Computed values

Calculations on CaAs (P63/mmc) (started as wurtzite) with r2SCAN yield a mean density of states in a window of roughly ±0.2 eV centred on E_F of 1.502 states/eV per atom, an avg. Fermi velocity v_F of 2.082 10⁵ m/s and a relative energy E_rel (reference: P-62m structure) of 547.7 meV/atom. With AM05, we obtain for wurtzite CdO (P63mc) (+2% uniaxial strain along [11-20]) a strain energy per atom of 0.806 meV/atom and a uniaxial stress σ (positive in tension) of 0.842 GPa. With OFR2, we obtain for FeCaSrBeO6 (F-43m) a net magnetic moment μ of 0.40 μB per atom. Calculations on Al5N4As (R-3m) with LDA yield a mean density of states in a window of roughly ±0.2 eV centred on E_F of 0.098 states/eV per atom. With HSE06, we obtain for PbTi2SnO6 (Fm-3m) a lattice parameter along the a axis of 7.828 Å, a crystallographic density D_x of 7.168 g cm⁻³, a mean distance to the closest neighbouring atom of 2.119 Å, a d_min(O–first shell) of 1.957 Å and a maximum first-shell O–neighbour separation r_max of 1.957 Å. With rev-vdW-DF2, we obtain for CaLi2Ge (Fm-3m) a shear modulus (VRH average) of 29.18 GPa, a Young's modulus (Voigt–Reuss–Hill average) of 70.13 GPa, a C11 of 69.97 GPa, a C12 of 23.80 GPa, a C44 of 34.13 GPa and a ν (Hill average) of 0.202. Calculations on Cu3Al5 (C2/m) with PBEsol yield a mean density of states in a window of roughly ±0.2 eV centred on E_F of 0.328 states/eV per atom. With LDA, we obtain for Hg6S4SeTe (P3m1) (-3% uniaxial strain along [11-20], other dimensions held) a strain energy per atom of 5.858 meV/atom and a uniaxial stress σ (positive in tension) of -2.414 GPa. Calculations on Cs4IrS4 (C2/m) (+3% uniaxial strain along [100]) with PBEsol (remark: not the ground state) yield a net magnetic moment μ of 0.33 μB per atom. With rev-vdW-DF2, we obtain for VNO5 (P4/nmm) a cell volume per atom of 10.3 Å^3/atom. With MS1, we obtain for BiK3As6Se12 (P-3) (remark: doubtful: it includes the strain energy of another functional's geometry) a formation energy per atom of -0.47 eV per atom. Calculations on ditantalum silicide (I4/mcm) (-0.8% uniaxial strain along [100]) with OFR2 yield a mean density of states in a window of roughly ±0.2 eV centred on E_F of 0.544 states/eV per atom. Calculations on Au2Sb3 (P63/mmc) with PET-OMat-S (machine-learned potential) (remark: without LO-TO splitting) yield an ω_max(Γ) of 122 1/cm. Calculations on C6H12O2 (P-1) with PET-OMAD-S+D3(BJ) (machine-learned potential) yield a cell volume per atom of 8.1 Å^3/atom. Experimentally, it has a volume of 8.85 Å³/atom (150 K, diffraction). Calculations on Na6PNbS8 (P-4m2) with r2SCAN yield a formation energy per atom of -1.15 eV per atom. With SOGGA, we obtain for ZnPt2Fe (P4/mmm) (-1.2% biaxial strain in the (001) plane) (remark: doubtful) an E_MCA (positive: easy axis, negative: easy plane) of 0.212 meV/atom and a magnetocrystalline anisotropy energy density (positive for an easy axis) of 2.530 MJ/m³. Calculations on Al4Pt2V (R-3m) (+3% uniaxial strain along [1-100], other dimensions held) with PBEsol (remark: not the ground state) yield a mean distance to the closest neighbouring atom of 2.558 Å, a d_min(Pt–first shell) of 2.537 Å and a maximum first-shell Pt–neighbour separation r_max of 3.029 Å. Calculations on Nb2FeS6 (Cm) (-0.8% uniaxial strain along [010]) with HSE06+D3 yield a lattice parameter along the a axis of 5.547 Å, a unit-cell parameter b of 9.502 Å, a unit cell dimension c of 6.422 Å, a crystallographic density D_x of 4.441 g cm⁻³, a mean distance to the closest neighbouring atom of 2.323 Å and a d_min(Fe–first shell) of 2.295 Å. With PBEsol, we obtain for PbCsI2Br (Pmmm) a formation energy per atom of -1.23 eV per atom. Calculations on Al3Te4 (C2/m) with r2SCAN yield a formation energy per atom of -0.38 eV per atom. With r2SCAN, we obtain for Ir5Sc4Y (P4/mmm) (+2.4% biaxial strain in the (001) plane) (remark: doubtful: the k-mesh, or the interpolation on it, may be too coarse) a strain energy per atom of 16.48 meV/atom and an average of the two in-plane principal stresses (tension taken as positive) of 5.313 GPa. Calculations on RhPtW6 (P4/mmm) (at 1.5 GPa) with r2SCAN yield a cell volume per atom of 15.5 Å^3/atom. Calculations on W3TaSe8 (P-6m2) with r2SCAN+rVV10 yield a mean density of states in a window of roughly ±0.4 eV centred on E_F of 0.201 states/eV per atom. With BEEF-vdW, we obtain for C30H16N9 (P-1) (at 2 GPa) (remark: doubtful) a cell volume per atom of 10.8 Å^3/atom. Experimentally, C30H16N9 (P-1) at ambient pressure has a volume of 11.43 Å³/atom (100 K, diffraction). With r2SCAN+rVV10, we obtain for C4H8N10O8 (P-1) (+1.6% biaxial strain in the (010) plane, other dimensions held) (remark: doubtful) a hole conductivity effective mass (directional harmonic mean) of 7.324 m_0. With PET-OMat-S (machine-learned potential), we obtain for BiTi2AlO6 (I4mm) a C44 of 25.36 GPa, a ν (Hill average) of 0.328, a longitudinal sound velocity v_l (polycrystalline) of 5.429 km s⁻¹, a polycrystalline shear wave velocity of 2.744 km s⁻¹ and a Debye temperature from elastic wave velocities of 384.6 K. Calculations on C6H6BrN (P21/m) with RS-DDH yield a computed bandgap of 6.26 eV. With HSE06, we obtain for CsDySe2 (R-3m) (on the lattice of DyTlSe2) a net magnetic moment μ of 1.25 μB per atom. Calculations on C15 Ni2Ca with r2SCAN yield a ν (Hill average) of 0.310, a longitudinal sound velocity v_l (polycrystalline) of 5.275 km s⁻¹, a polycrystalline shear wave velocity of 2.769 km s⁻¹ and a Debye temperature from elastic wave velocities of 373.8 K. Calculations on Co7Ti (P-6m2) with PBEsol (remark: doubtful) yield a bulk modulus of 229 GPa. Calculations on Ni2ZrHfGe2 (Pmn21) with PBEsol yield a cell volume per atom of 15.1 Å^3/atom. With WC, we obtain for NiMo4Ta (P3m1) a mean density of states in a window of roughly ±0.2 eV centred on E_F of 1.121 states/eV per atom.